At the DFT (PBEsol) level, the (010) surface of Cd3Zn2SeTe4 in Imm2 (8.8 Å film) shows an electron affinity of 3.95 eV.
According to DFT (r2SCAN), CsRhSe2(11-20) surface in No. 164 (thickness t = 9.7 Å) has an electron affinity of 2.60 eV.
At the DFT (r2SCAN) level, Pb4SSeTe2(010) surface in No. 8 (thickness t = 11.0 Å) shows an electron affinity of 3.91 eV.
According to HISS+SOC, a 2D form of Hf2Sn2PtSe10 in No. 8 (layer count 1) has an electron affinity of 4.76 eV.
According to HSE06+D3, a 2D form of α-magnesium dichloride in No. 166 (layer count 1) has an electron affinity of 1.72 eV.
According to DFT (r2SCAN), InGa3N3As(010) surface in No. 8 (thickness t = 7.0 Å) has an electron affinity of 4.37 eV.
At the MS-B86bl level, KSrBr3(110) surface in No. 63 (thickness t = 12.6 Å) shows an electron affinity of 1.73 eV.
According to DFT (LDA), a 2D form of Bi2Sb2S3Te3 in No. 10 (layer count 1) has an electron affinity of 4.97 eV.
According to hybrid DFT (HSE06), Bi2Sb2Te3(11-20) surface in No. 166 (thickness t = 8.7 Å) has an electron affinity of 4.12 eV.
According to vdW-DF-cx, a 2D form of Mo2Se3Te in No. 12 (2-layer stack) has an electron affinity of 3.79 eV.
Experiment gives MoTe2 (P63/mmc) an electron affinity of 4.14 eV (film, 5.6 nm, UPS valence edge combined with the Tauc gap). At the DFT (LDA) level, a sheet of MoTe2 in P-6m2 (1 layer) shows an electron affinity of 3.89 eV.
At the DFT (PBEsol) level, BaVF6(11-20) surface in No. 148 (thickness t = 7.4 Å) shows an electron affinity of 5.58 eV.
According to r2SCAN+rVV10+SOC, CuGePS(11-20) surface in No. 160 (thickness t = 3.7 Å) has an electron affinity of 4.18 eV.
According to hybrid DFT (HSE06), KGaH2(001) surface in No. 63 (thickness t = 13.5 Å) has an electron affinity of 2.48 eV.
According to HISS, thortveitite-type calcium pyroarsenate(110) surface in No. 12 (thickness t = 16.6 Å) (remark: doubtful: the cells may differ in a second way, such as a distortion that only some of them made, so their differences needn't come from the stated change) has an electron affinity of 1.83 eV.
According to r2SCAN+D3(BJ), a 2D form of ZrBrCl in No. 11 (2-layer stack) has an electron affinity of 4.03 eV.